At the DFT-LDA level, an ultrathin sheet of InPN$_2$ (P3m1) (number of layers: 3) (remark: doubtful) shows a workfunction of 5.12 eV.
According to r2SCAN+SOC, the (110) surface of RuPdZnPb (P4mm) (11.4 Å film) has a workfunction of 4.42 eV.
At the GGA-PBEsol level, a HfTi$_2$N$_3$(10-10) slab (P-3m1) (t$_{film}$ = 10.7 Å) shows a workfunction of 4.09 eV.
In experiments on Cr3Te4 (C2/m), the work function is 5.49 eV (film, 7 nm, synchrotron photoemission). According to GGA-PBE, the (001) surface of Cr3Te4 (C2/m) (12.3 Å film) has a workfunction of 4.76 eV.
According to DFT-LDA, an ultrathin sheet of CuSe (copper monoselenide) (P4/nmm) (number of layers: 2) has a workfunction of 5.75 eV.
Measurements on WSi2 (I4/mmm) find a work function of 4.7 eV (approximate mid-value of reported values). According to HSE, a hexagonal tungsten disilicide(0001) slab (P6$_2$22) (t$_{film}$ = 6.6 Å) has a workfunction of 4.32 eV.
At the vdW-DF level, an ordered Hf$_{0.2}$Zr$_{0.8}$N(010) slab (Immm) (t$_{film}$ = 4.5 Å) shows a workfunction of 2.11 eV.
According to AM05, a MnFeTe$_2$(10-10) slab (P-3m1) (t$_{film}$ = 14.1 Å) has a workfunction of 4.48 eV.
According to GGA-PBE, a (11-20) film of AuPdSn2 (about 8 Å thick) has a workfunction of 4.41 eV.
According to r²SCAN, the (101) surface of Th2Al (I4/mcm) (9.0 Å film) has a workfunction of 3.19 eV.
At the r2SCAN+rVV10 level, an ordered W$_{0.5}$Mo$_{0.5}$N(11-20) slab (P3m1) (t$_{film}$ = 7.3 Å) shows a workfunction of 4.20 eV.
Experiment gives CuO (tenorite, C2/c) a work function of 5.3 eV. According to GGA-PBEsol, the (101) facet of CuO (copper(II) oxide) (P4$_2$/mmc) (t$_{film}$ = 10.1 Å) has a workfunction of 5.51 eV.
According to HSE, a (10-11) slab of Ti$_2$O (dititanium oxide) (~11 Å thick, outermost Ti replaced by Co) (remark: doubtful: this k-mesh is coarse for a metal) has a workfunction of 4.33 eV.
According to GGA-PBE, a VAu$_4$(110) slab (I4/m) (t$_{film}$ = 13.8 Å) has a workfunction of 4.88 eV.
At the DFT-LDA level, a CoNi$_2$Al$_3$(10-10) slab (P-3m1) (t$_{film}$ = 7.0 Å) shows a workfunction of 4.55 eV.
In experiments on Sn (I41/amd), the work function is 4.4 eV ((100) face). According to GGA-PBE, a bct tin(100) slab (I4/mmm) (t$_{film}$ = 7.9 Å) has a workfunction of 4.23 eV.
At the GGA-PBEsol level, the (100) surface of AlPb (C2/m) (21.1 Å film) shows a workfunction of 3.94 eV.
At the DFT-LDA level, a TiPtSiGe(100) slab (Pmn2$_1$) (t$_{film}$ = 7.3 Å) shows a workfunction of 4.62 eV.
According to GGA-PBE, the (010) surface of HfZr2Ni3Al3 (Amm2) (17.8 Å film) has a workfunction of 3.72 eV.
At the GGA-PBEsol level, the (001) surface of CoSbS (Pbca) (5.8 Å film) shows a workfunction of 4.66 eV.
According to r²SCAN, a PdNiSi$_2$(010) slab (Pmmn) (t$_{film}$ = 6.6 Å) has a workfunction of 4.87 eV.
At the r²SCAN level, a (0001) slab of Mn$_3$Ir (slab thickness of about 8 Å) shows a workfunction of 5.07 eV.
At the GGA-PBE level, a ZrSn$_2$(010) slab (Fddd) (t$_{film}$ = 12.1 Å) shows a workfunction of 4.35 eV.
At the r2SCAN+D3(BJ) level, a Li$_2$MgPb(0001) slab (P6$_3$/mmc) (t$_{film}$ = 8.6 Å) (remark: doubtful: the k-mesh, or the interpolation on it, may be too coarse) shows a workfunction of 2.98 eV.